DFT results

Ga2S3 (space group P21/c) | r2SCAN+D4 | formation energy per atom: -0.77 eV/atom [measured: Ga2S3 (Cc): formation enthalpy = -122.8 kcal/mol, or -1.065 eV/atom (298 K)]
Cs2MgSnS4 (space group C2) | PET-MAD, harmonic (on a structure that the potential relaxed and DFT didn't) | lowest zone-center optical phonon frequency (MLIP, imaginary shown as negative): 29 1/cm | highest Γ-point phonon frequency without LO-TO splitting (machine-learning potential): 395 1/cm | minimum phonon frequency over cell-doubling q-points with a machine-learned interatomic potential (negative values denote imaginary frequencies): 23 1/cm | frequency of the most unstable phonon mode with a machine-learned interatomic potential (negative, or 0 if all modes are stable): 0 1/cm | highest phonon frequency from a machine-learned interatomic potential: 398 1/cm | first moment of the normalised phonon DOS from a machine-learned potential: 166 1/cm
RbLaS2 (space group R-3m) | PBE | volume: 31.1 A^3/atom [measured: volume = 30.54 Å³/atom (293 K, diffraction)]
SrNi5 (space group P6/mmm) | r2SCAN | magnetic moment: 0.43 μB/atom